DFT results

crystal; space group; case; functional; remark; result; measured
Cs4CrTe4; I-42m; -; HSE03; -; calculated E_gap 1.06 eV; -
AgZnSeH; R-3m; -; PET-OMAD-S (machine-learned potential); -; wavenumber of the lowest-lying optical phonon at the Brillouin zone centre (negative if imaginary) -100.8 cm-1; -
rubidium tantalum telluride (Rb3TaTe4); I-43m; -; AM05; -; harmonic average of the effective mass of holes over crystal directions 0.855 m_e; -
intermetallic RhAgCu2; Pmm2; -; SevenNet-0 (machine-learned potential); -; wavenumber of the lowest-lying optical phonon at the Brillouin zone centre (negative if imaginary) 57.76 cm-1; -
BaHfN2O8; P-3; -; MACE-MPA-0 (machine-learned potential); -; "shear modulus (VRH average) 35.56 GPa; Hill Young's modulus EH 86.92 GPa; elastic stiffness constant C11 101.4 GPa; elastic stiffness constant C12 14.58 GPa; elastic stiffness constant C13 31.66 GPa; elastic stiffness constant C33 114.8 GPa"; -
Cr3Fe; P63/mmc; -; DFT-PBEsol; -; calculated E_gap 0.00 eV; -
intermetallic Fe13Ni; Amm2; biaxially strained by +0.75% in the (100) plane; DFT-PBEsol; doubtful; net magnetization 0.10 μB/atom; -
In5N2PAs2; Imm2; -; AM05; -; D(E) averaged from about 0.2 eV below to about 0.2 eV above EF 0.034 states/eV per atom; -
K5CuO2Te; P4/mmm; -; DFT (r2SCAN); -; volume 28.8 Å^3/atom; -
Pd4Ag5; C2/m; -; MS-PBEl; -; formation energy from the elements -0.03 eV atom⁻¹; -
zinc-blende cadmium sulfide; -; uniaxial [110] strain of +1%; DFT-PBEsol; -; volume 24.8 Å^3/atom; unstrained CdS (F-43m): volume = 24.81 Å³/atom (diffraction)
lithium cobalt chloride (LiCoCl3); Cmc2_1; -; rev-vdW-DF2; -; volume 21.1 Å^3/atom; -